cesium gold oxide Cs3AuO (Pm-3m); r2SCANh; volume: 38.7 Å^3/atom [experiment: Cs3AuO (P63/mmc): volume 37.49 Å³/atom (diffraction)]
lithium beryllium selenide Li2BeSe2 (P-4m2); DFT-HSE06; calculated direct band gap: 2.96 eV; mass density: 3.53 g/cc; E_compound − E_competing phases: 180 meV atom⁻¹
kesterite Cu2ZnSnSe4; r2SCAN+rVV10; mass density: 5.72 g/cc; E_compound − E_competing phases: 8 meV atom⁻¹; cohesive energy per atom: 3.49 eV/atom [experiment: density 5.67 g/cm³]
LiSbO3 (C2/m); DFT-HSE06; formation energy: -1.71 eV/atom
cobalt vanadium oxide Co2V3O10 (C2/m); DFT-r2SCAN; mass density: 5.27 g/cc; E_compound − E_competing phases: 63 meV atom⁻¹; cohesive energy per atom: 5.54 eV/atom; total DOS at the Fermi energy: 0.25 per eV per atom
Sr2LaSbO6 (P2_1/c); DFT-r2SCAN; formation energy: -2.85 eV/atom
calcium cobalt fluoride CaCoF4 (I4_1/a), double counting: following, kelvin: 1200; PBEsol+DMFT at 1200 K; magnetic-ion share of the DMFT DOS at the gap edge where that share is smaller (0 if gapless or if a wide band sets the gap): 95 %
SiF4 (I-43m); r2SCAN+D4; mass density: 2.34 g/cc [experiment: density 2.18 g/cm³]
LaB2N3 (Cm); DFT-r2SCAN; volume: 12.1 Å^3/atom
cesium platinum carbide Cs2PtC2 (P-3m1); DFT-r2SCAN; volume: 29.2 Å^3/atom [experiment: volume 28.71 Å³/atom (diffraction)]
yttrium bromide YBr3 (P6_3/mmc); r2SCAN+D4; formation energy: -2.06 eV/atom [experiment: YBr3 (R-3): formation enthalpy -845.6 kJ/mol (298 K, solution calorimetry in 4 N HX)]
LiLaSnP2 (P21/m); DFT-r2SCAN; mass density: 4.22 g/cc; E_compound − E_competing phases: 18 meV atom⁻¹; cohesive energy per atom: 4.06 eV/atom
zinc blende AlAs (F-43m); r2SCAN+rVV10; mass density: 3.72 g/cc; E_compound − E_competing phases: -608 meV atom⁻¹; cohesive energy per atom: 4.01 eV/atom [experiment: density 3.7 g/cm³ (zincblende, 298 K), cohesive energy 178 kcal/mol]
scheelite-type SrMoO4 (I41/a); r2SCAN+U; formation energy: -2.68 eV/atom [experiment: formation enthalpy -1549 kJ/mol, or -2.676 eV/atom (298 K, Kubaschewski's thermochemical tables)]
intermetallic OsAl (Pm-3m); DFT-r2SCAN; bulk modulus B: 257 GPa
titanium niobium carbide Ti3NbC2 (R-3m); DFT-r2SCAN; formation energy: -0.68 eV/atom
AgZn3BS5 (P1); r2SCANh; net spin moment: 0.00 μ_B/atom
intermetallic PrPtBi (F-43m); DFT-r2SCAN; formation energy: -1.14 eV/atom
gadolinium zirconium oxide Gd2Zr2O7 (Fd-3m); DFT-r2SCAN; mass density: 6.85 g/cc; E_compound − E_competing phases: 19 meV atom⁻¹; cohesive energy per atom: 7.32 eV/atom
thallium strontium tantalum oxide TlSr2TaO6 (I4/m); r2SCANh; calculated energy gap: 3.73 eV
strontium zinc nitride SrZn2N2 (P-3m1); HSEsol; formation energy: -0.39 eV/atom
intermetallic Mg3Ni4Al8 (Fm-3m); DFT-PBEsol; net spin moment: 0.00 μ_B/atom
sodium iron oxide Na4Fe3O7 (C2); r2SCAN+U (remark: the magnetic order is undecided); net spin moment: 0.00 μ_B/atom
intermetallic GdThTl (P6_3/mmc); DFT-PBE; volume: 30.3 Å^3/atom
cesium manganese oxide Cs5MnO4 (P-1); DFT-r2SCAN; volume: 26.4 Å^3/atom
sodium calcium iron fluoride NaCaFeF6 (P312); r2SCAN+U; mass density: 3.17 g/cc
cobalt chromium sulfide CoCr3S6 (R3); DFT-r2SCAN; maximum local moment m_max: 2.72 μB; μ_0M_s: 0.64 T; energy advantage of parallel spin alignment over the best alternative arrangement: 7 meV per magnetic atom
cesium actinium copper selenide CsAc2CuSe4 (Cmcm); DFT-HSE06; calculated direct band gap: 2.06 eV
AgSbCl (P-3m1), compare: mixture; PBEsol against the same mixture; PBEsol energy relative to the mixture of competing phases: 135 meV atom⁻¹
O (Fmmm); r2SCAN+D4; volume: 14.7 Å^3/atom
NaMo2O2(PO4)(P2O7) (P-1); r2SCAN+U; transport spin polarization for the optimal current direction: 0.0 %; largest altermagnetic band splitting: 0.00 eV; average AM spin splitting: 0.000 eV
CsMgPO4 (P2_1/c); DFT-r2SCAN; net spin moment: 0.00 μ_B/atom